DFT results

According to r²SCAN0, beta-indium(II) selenide has a calculated widest band gap in the vicinity of the Fermi level of 2.145 eV and a calculated E_gap (HOMO-LUMO) of 2.145 eV. When it is measured, the band gap is 1.34 eV (as the energy of the lowest free exciton, at 17 K, by optical absorption, on a single crystal). At the HSE06 level, a (110) film of RuCo2Al (about 8 Å thick, with Pt for the outermost Al) shows an average DOS within approximately ±0.2 eV of the Fermi level of 0.370 states/eV per atom, a DOS spin polarization near EF of -38.01 % and a maximum local spin moment of 2.193 Bohr magnetons. According to r²SCAN+SOC, cadmium replacing magnesium (next to 9 Mg and 3 Zr) in Mg3Zr2 (space group No. 166) (3.7% Cd) has an average DOS within approximately ±0.4 eV of the Fermi level of 0.705 states/eV per atom. According to PBEsol, a slab cut parallel to the (100) plane of K2CaBr4 (about 12 Å thick (on the ordered crystal's own axes), with Cl for the outermost Br) has a nearest-neighbor distance averaged over all atoms of 2.929 Å, a distance between the outermost atomic planes of 9.574 Å and a distance from a substituted site to the nearest host atom in the film of 2.730 Å. According to LDA, I substituting for S (site 2 of 3) in Cu3AsS4 (space group Pmn21) (1 in 16) (remark: doubtful: it includes the strain energy of another functional's geometry) has an energy of substitution of 0.87 eV. According to HSE03, the (11-20) surface of Pb4SSe2Te (space group R3m) (10.8 Å film) has a calculated smallest direct gap of 1.231 eV. According to sX-LDA, a slab cut parallel to the (100) plane of ordered Cs0.6Rb0.4I (about 8 Å thick ({211} on the underlying cubic axes), with Tl for the outermost Cs) has a calculated smallest direct gap of 2.569 eV. At the PBEsol level, GaAlSb2 (space group Pmn21) shows a hole effective mass (harmonic mean over directions) of 0.121 m₀, an arithmetic mean of the Voigt and Reuss shear moduli of 29.70 GPa, a Young's modulus E in the Hill approximation of 75.05 GPa, a Poisson's ratio (Hill) of 0.264 and a Vickers hardness HV from an empirical formula of 4.484 GPa. When Al0.5Ga0.5Sb (alloy, F-43m) is measured, the Knoop hardness is 335 kgf/mm² (polycrystal). According to PBEsol, InGa2P2Sb (space group No. 8) has an electron effective mass of 0.05 m₀. According to rev-vdW-DF2, a two-dimensional crystal of ordered SnS0.5Se1.5 (space group No. 31) (1 layer) has a cleavage energy of 0.28 J/m^2. According to PBEsol, barium replacing potassium in K2LiScCl6 (space group No. 87) (1 in 10) has a total spin moment per cell of 1 Bohr magnetons and a maximum local spin moment of 0.152 Bohr magnetons. According to LDA, Sc2Rh5P2 (space group No. 123) has an average DOS within approximately ±0.4 eV of the Fermi level of 0.528 states/eV per atom.